In2Al6Sb5As3 (No. 156) by HSE06 hybrid DFT => calculated VBM–CBM gap 0.37 eV
Cd3STe2 (No. 44), -2% biaxial strain in the (001) plane by SevenNet-l3i5 (machine-learned potential) => cell volume per atom 32.2 A^3/atom
SnMoS3Se (No. 12) by DFT-LDA (remark: doubtful: it includes the strain energy of another functional's geometry) => ΔHf -0.48 eV atom⁻¹
Zr3TiSb2As2 (No. 187) by r2SCAN meta-GGA => density of states N(E) averaged over approximately EF ± 0.4 eV 0.372 states/eV per atom
C6H4BCl3N2Se (No. 12) by HSE06+D3(BJ) => calculated VBM–CBM gap 2.48 eV
HfTiGe2O8 (No. 44), -0.75% biaxial strain in the (001) plane by r2SCAN meta-GGA => calculated smallest direct gap 2.129 eV
Sr3Mn2FeO9 (P3m1) by r2SCAN meta-GGA => density of states N(E) averaged over approximately EF ± 0.4 eV 0.281 states/eV per atom, spin polarization ratio near the Fermi energy 39.16 %, maximum site-projected spin moment 3.286 Bohr magnetons
POBr3 (No. 39) by LDA+U (remark: doubtful) => hole eff. mass (directional harmonic avg.) 2.060 m_e
Au12Zn3Sn (No. 123) by DFT-LDA => calculated VBM–CBM gap 0.00 eV
HfTi2C4 (No. 71) by MACE-MPA-0 (machine-learned potential) => ΔHf -0.11 eV atom⁻¹
Sc3Mn2Ag (P4/mmm) by PET-OMat-S (machine-learned potential) => cell volume per atom 18.1 A^3/atom
brownmillerite Sr2Fe2O5 (No. 57), -0.8% uniaxial strain along [010] by rigid-ion Morse (force field) (remark: doubtful: it relaxed to a cell whose proportions differ from the given one's by over 8%) => strain energy 0.282 meV per atom, uniaxial stress (tension positive) -0.789 GPa
Ni2ZrSnO6 (R3), spins ferromagnetic by sX-LDA => net magnetic moment μ 0.40 μB per atom
RuCo3Ag (No. 160), at 4 GPa by r2SCAN meta-GGA => cell volume per atom 12.7 A^3/atom
In2ZrCl6 (No. 162) by rev-vdW-DF2 => cell volume per atom 31.8 A^3/atom
Cs2ThCl6 (No. 225) by MACE-MPA-0 (machine-learned potential) => cell volume per atom 38.8 A^3/atom; vs observed: Cs2ThCl6 (P-3m1): volume = 33.68 Å³/atom (diffraction)
Ba2SrRuSe6 (R-3) by DFT (PBEsol) => ΔHf -1.05 eV atom⁻¹
CaYAu2Sn2 (No. 164) by r2SCAN meta-GGA => volumetric mass density 8.695 g/cm3, mean nearest-neighbour (NN) spacing 2.902 Å, cell length a 4.701 Å, lattice constant c 7.588 Å, mean Au-site bond distance (CN = 3) 2.719 Å
TaCrNi6 (No. 25) by r2SCAN meta-GGA => density of states N(E) averaged over approximately EF ± 0.4 eV 0.864 states/eV per atom, maximum site-projected spin moment 2.647 Bohr magnetons
RuMnPt3Ni (No. 99), at 2 GPa by PET-OMat-S (machine-learned potential) => cell volume per atom 14.1 A^3/atom
SnSiGe2 (No. 25) by DFT (PBEsol) => K0 63 GPa
CS2 (No. 166) by SevenNet-0+D3(BJ) (machine-learned potential) => C11 6.56 GPa, C12 4.24 GPa, C13 2.97 GPa, C33 23.75 GPa, C44 -0.35 GPa
CrCo2Te4 (No. 12) by PBEsol+SOC => density of states N(E) averaged over approximately EF ± 0.2 eV 0.760 states/eV per atom, maximum site-projected spin moment 2.660 Bohr magnetons, magnitude of the largest atomic orbital magnetic moment 0.026 Bohr magnetons
orthorhombic SiS2, -1.5% biaxial strain in the (010) plane by RS-DDH (remark: doubtful: the result may owe much to the strain of another method's geometry) => median of the energy distribution of optical transitions 9.629 eV